Calculated properties

InSbSeS2 [R-3m] by r2SCAN+rVV10 -> magnetic moment 0.0 μ_B/atom
(102)-oriented famatinite As4Ga3In surface by r2SCAN -> γ_surf 0.7 J/m^2
CuCrO2 [R-3m], temperature: 300 by HSE06 (remark: without scattering by spins) -> largest principal value of the lattice thermal conductivity tensor at 300 K (HSE06, phonon BTE) 94.72 W/m-K, direction-averaged LTC in the isotopically pure limit at 300 K (phonon BTE at the HSE06 level) 86.02 W/m-K, BTE-calculated a-axis lattice thermal conductivity κ_L at T = 300 K at the HSE06 level 77.98 W/m-K, lattice thermal conductivity along the b axis at 300 K from the Boltzmann transport equation with HSE06 77.98 W/m-K, BTE-predicted c-direction phonon thermal conductivity κ_ph at 300 K in HSE06 94.72 W/m-K; vs experiment: thermal conductivity 5.5 W/(m K) (polycrystal, 300 K)
C3NbW3 [Pm-3m, cubic] by PBEsol -> G-modulus 227 GPa, Young's modulus (Y) 562 GPa
HfN5Sc3Ti [R3m, rhombohedral] by r2SCAN, from the optical spectrum -> intraband plasma frequency 4.85 eV
B6O13Zn4 [I-43m, cubic] by PBEsol -> E_form -2.2 eV per atom
ScGa [Cmcm] by r2SCAN (remark: the magnetic order is undecided) -> maximum local moment m_max 0.10 μB, spontaneous magnetization 0.06 T, spin polarization ratio at the Fermi energy (absolute value) 24 %, magnetic energy difference ΔE = E_other − E_FM (lowest-energy other order) 2 meV per magnetic atom
Be2Ge3O8 [P21/c, monoclinic], temperature: 300 by r2SCAN -> largest principal value of the r2SCAN BTE lattice thermal conductivity tensor at 300 K 15.52 W/m-K, r2SCAN-BTE orientationally averaged lattice thermal conductivity at 300 K in the isotopically pure limit 13.32 W/m-K, four-phonon (4ph) share of scattering among the phonons responsible for heat transport at 300 K from the Peierls–Boltzmann equation in r2SCAN 3.0 %, phonon MFP at 50% of cumulative κ_L at 300 K from the Boltzmann transport equation with r2SCAN 68.0 nm, κ_ph,a (300 K, r2SCAN BTE) 12.02 W/m-K, lattice thermal conductivity along the b axis at 300 K (BTE, r2SCAN) 15.52 W/m-K
LuO6Sb3 [Pc, monoclinic] by r2SCAN -> mass per unit volume 6.97 g/cc, E_hull (compound itself excluded from the hull) 157 meV per atom, cohesive energy (E_coh) 4.80 eV per atom
W2ReC3 [P63/mmc] by r2SCAN -> G-modulus 316 GPa, Young's modulus (Y) 754 GPa
(110)-oriented NbO12Pb2TaTl2Zr2 surface [Pm, monoclinic] by r2SCAN -> γ_surf 0.8 J/m^2
CsCuPSe2Te [P21/c, monoclinic] by HSE06 -> calculated energy band gap 2.0 eV